{"formula": "AgCdInS₃", "sg": "Cm, monoclinic", "xc": "PET-OMat-S (machine-learned potential)", "formation enthalpy [eV/atom]": -0.50}
{"formula": "TiCu2Al", "sg": "Fm-3m", "case": "+1.6% biaxial strain in the (001) plane", "xc": "LDA", "mean density of states in a window of roughly ±0.2 eV centred on EF [states/eV per atom]": 0.413, "mean Fermi velocity ⟨vF⟩ [10⁵ m/s]": 5.003, "strain energy [meV atom⁻¹]": 2.696, "mean in-plane stress σ∥ (positive = tensile) [GPa]": 2.389}
{"formula": "Cu₂ZrP₂", "sg": "P-3m1, trigonal", "case": "in the Cu₂ZrAs₂ lattice", "xc": "SOGGA11", "mean density of states in a window of roughly ±0.2 eV centred on EF [states/eV per atom]": 0.144}
{"formula": "TaPd₂Zn", "sg": "Fmmm, orthorhombic", "xc": "LDA", "calculated electronic band gap [eV]": 0.00}
{"formula": "ordered Mg₀.₇₅Cd₀.₂₅O", "sg": "C2/m, monoclinic", "xc": "PBEsol", "incompressibility [GPa]": 151}
{"formula": "ordered Ta₀.₅Nb₀.₅OBr₂I", "sg": "Cm, monoclinic", "xc": "SevenNet-l3i5+D3(BJ) (machine-learned potential)", "incompressibility [GPa]": 23}
{"formula": "ZrZn₂Si", "sg": "P4/mmm, tetragonal", "xc": "HSE06", "lowest q = 0 optical phonon frequency ν_opt (minus sign if imaginary) [cm⁻¹]": 126.1}
{"formula": "tetragonal yttrium niobate", "case": "under uniaxial strain of +0.75% in the [001] direction", "xc": "PBEsol", "strain energy [meV atom⁻¹]": 0.394, "stress along the uniaxial loading direction (positive for tension) [GPa]": 1.381}
{"formula": "ordered Y₂P₀.₅As₀.₅Bi", "sg": "P2/m, monoclinic", "case": "in the Sc₄PAsBi₂ lattice", "xc": "PET-OMat-S (machine-learned potential)", "lowest q = 0 optical phonon frequency ν_opt (minus sign if imaginary) [cm⁻¹]": 70.53}
{"formula": "HfNiGa", "sg": "I4mm", "xc": "PBEsol", "average volume per atom [A^3/atom]": 14.9}
{"formula": "YAuZn2Ge", "sg": "I4mm", "xc": "AM05", "mean density of states in a window of roughly ±0.2 eV centred on EF [states/eV per atom]": 0.302}
{"formula": "CaAl2O4", "sg": "P21/m", "case": "-1.6% biaxial strain in the (001) plane", "experimental value": "unstrained CaAl2O4 (P21/c): volume 12.73 Å³/atom (diffraction)", "xc": "HSE06", "average volume per atom [A^3/atom]": 10.1}
{"formula": "Heusler InLaAg₂", "xc": "WC", "lowest q = 0 optical phonon frequency ν_opt (minus sign if imaginary) [cm⁻¹]": 83.98}
{"formula": "YGaF₆", "sg": "Fm-3m, cubic", "xc": "HSE06+BSE", "lowest direct exciton binding energy [eV]": 2.206, "energy of the lowest optically active exciton [eV]": 7.413, "refractive index n at 589 nm with electron-hole interaction": 1.486}
{"formula": "ordered Ga₀.₂₅Sc₀.₂₅Al₀.₅N", "sg": "Cm, monoclinic", "xc": "AM05", "remark": "doubtful: it includes the strain energy of another functional's geometry", "formation enthalpy [eV/atom]": -1.26}
{"formula": "SnSi₆C", "sg": "Cm, monoclinic", "xc": "PET-OMAD-S (machine-learned potential)", "average volume per atom [A^3/atom]": 18.3}
{"formula": "Mo₂Ni", "sg": "I4/mcm, tetragonal", "case": "in the Ta₂Ni lattice", "xc": "PBEsol", "lowest q = 0 optical phonon frequency ν_opt (minus sign if imaginary) [cm⁻¹]": 90.13}
{"formula": "TiCuZnIn", "sg": "F-43m, cubic", "xc": "MACE-MPA-0 (machine-learned potential)", "Voigt–Reuss–Hill shear modulus [GPa]": 33.18, "E_VRH [GPa]": 88.86, "C11 [GPa]": 103.8, "C12 [GPa]": 86.01, "C44 [GPa]": 73.36, "polycrystalline Poisson's ratio ν (Hill average)": 0.339}
{"formula": "YScC", "sg": "P2/m, monoclinic", "case": "+2.4% axial strain along [010] at fixed cross-section", "xc": "r²SCAN", "lowest q = 0 optical phonon frequency ν_opt (minus sign if imaginary) [cm⁻¹]": 120.1}
{"formula": "BiScO₂S", "sg": "P4mm, tetragonal", "xc": "BEEF-vdW", "lowest q = 0 optical phonon frequency ν_opt (minus sign if imaginary) [cm⁻¹]": 33.07}
{"formula": "CdGa4P4Se", "sg": "R3m", "xc": "revTPSS", "calculated electronic band gap [eV]": 1.36}
{"formula": "Hf₂In₂N", "sg": "R-3m, rhombohedral", "case": "at 8 GPa", "xc": "HSE12", "calculated electronic band gap [eV]": 0.00}
{"formula": "tantalum tetratelluride", "sg": "P4/mcc, tetragonal", "case": "+1.12% shear, axes [110] and [001]", "xc": "PET-OMat-S (machine-learned potential)", "remark": "without LO-TO splitting", "highest-frequency Γ mode without LO–TO splitting [cm⁻¹]": 177}
{"formula": "Ti₂FeSn₃", "sg": "Cmmm, orthorhombic", "xc": "PBEsol", "remark": "not the ground state", "average volume per atom [A^3/atom]": 20.2}